Simulation summary

crystal; space group; method; average volume per atom [Å³/atom]; measured
Ni2SiO4; Cmmm; r²SCAN+U+rVV10; 9.7; Ni2SiO4 (Pnma): volume = 10.10 Å³/atom (298 K, diffraction)
YFeCo4; Cmmm; r2SCAN meta-GGA; 14.1; -
Ti3VFe2P3; Amm2; DFT (PBE); 12.7; -
Rb2PbTa2O7; I4/mmm; r2SCAN meta-GGA; 15.2; -